Compound	Space group	System	Method	Remark	Result	experiment
Ga2Te5	I4/m	sheared by +2.25% between the [001] and [100] axes	RS-DDH	-	calculated lowest direct bandgap 1.527 eV	Ga2Te5 (I4/m): smallest direct gap = 1.36 eV (film, optical absorption corrected for scattering)
PdCs2F3Br	Amm2	-	PBEsol	-	calculated lowest direct bandgap 1.578 eV	-
Au2Na4I5Cl	C2/m	-	HSE06	-	calculated lowest direct bandgap 2.288 eV; harmonic average of the effective mass of holes over crystal directions 0.650 mₑ	-
BiZnBaH	P3m1	-	HSE06	-	calculated lowest direct bandgap 1.145 eV	-
TiBi2SrO6	R3	P = 3 GPa	r2SCAN	-	calculated lowest direct bandgap 3.253 eV	-
ordered Sr0.25Ca0.75Po	Pm-3m	biaxial ε_∥ = +1.5%, (110) plane	LDA	-	calculated lowest direct bandgap 1.317 eV	-
ordered MgTe0.2Se0.8	Immm	biaxial ε_∥ = +2%, (100) plane	vdW-DF	-	calculated lowest direct bandgap 0.939 eV	-
SO2	Fm-3m	-	r2SCANh	-	calculated lowest direct bandgap 1.523 eV	-
Zn2Hg4CdMgTe8	Cm	-	HSE06	-	calculated lowest direct bandgap 0.739 eV	-
TaTl2SCl5	I4mm	-	DD-RSH-CAM	-	calculated lowest direct bandgap 4.357 eV	-
ScGe2SbTe5	P3m1	P = 3 GPa	r2SCAN0	doubtful	calculated lowest direct bandgap 0.966 eV	-
Y2SeO6	I-42m	at the lattice parameters of Y2SO6	HSE06	-	calculated lowest direct bandgap 6.158 eV	-